Simulation summary

PBE+D3(BJ) run on CuPt-ordered AlGaAs2 finished: theoretical Eg = 0.94 eV
DFT-PBEsol run on (0001)-oriented ilmenite NbLiO3 surface, film thickness 18.9 Å finished: theoretical Eg = 3.97 eV [lab value: bulk NbLiO3 (trigonal, R3c): band gap 4.0 eV]
HSE06@PBE run on hexagonal La2O3 [P-3m1], (0001) surface, 6.0 Å film finished: theoretical Eg = 5.37 eV [lab value: bulk La2O3 (P-3m1): band gap 6.0 eV (indirect, approximate)]
PBE0@PBE run on lithium silver chloride LiAgCl2 [R-3m], (11-20)-oriented surface, film thickness 5.6 Å finished: theoretical Eg = 4.54 eV
DFT-HSE06 run on Na8TiSiO8 [P1] finished: theoretical Eg = 4.87 eV
HSEsol run on cadmium selenide CdSe, slab cut parallel to the (110) plane, around 8 angstroms thick, outermost selenium swapped out for tellurium finished: theoretical Eg = 0.00 eV
DFT-r2SCAN run on cubic V3Si finished: theoretical Eg = 0.00 eV [lab value: band gap 0 eV (a metal, no gap)]
DFT (LDA) run on Zn2AsBr [R3m], (11-20) surface, 6.1 Å film finished: theoretical Eg = 1.38 eV
PBE0@PBE run on Mg2PCl [P-6m2] finished: theoretical Eg = 2.75 eV
DFT-PBE run on Al2AsP [Pmc21] finished: theoretical Eg = 1.66 eV
DFT (LDA) run on (11-20)-oriented 9R-ZnS surface [R3m], film thickness 5.8 Å finished: theoretical Eg = 2.70 eV [lab value: bulk ZnS (sphalerite, F-43m): band gap 3.6 eV]
r²SCAN+D3(BJ) run on Ga6Te4SeS [Cm] finished: theoretical Eg = 1.25 eV